## CaMg14Nb (P-6m2), -1.6% biaxial strain in the (0001) plane
PET-OMat-S (machine-learned potential) results
cell volume per atom: 22.5 Å3/atom

## R8 Ge
PET-OMAD-S (machine-learned potential) results
cell volume per atom: 20.4 Å3/atom
observed: Ge (Fd-3m): volume 22.63 Å³/atom (298 K, diffraction)

## AlBNP (P-6m2), -4.5% uniaxial strain along [11-20]
PET-MAD-S 1.6+D3(BJ) (machine-learned potential) results
cell volume per atom: 13.9 Å3/atom

## MnOTe (Imm2), -1% biaxial strain in the (001) plane
DFT (PBEsol) results
cell volume per atom: 18.7 Å3/atom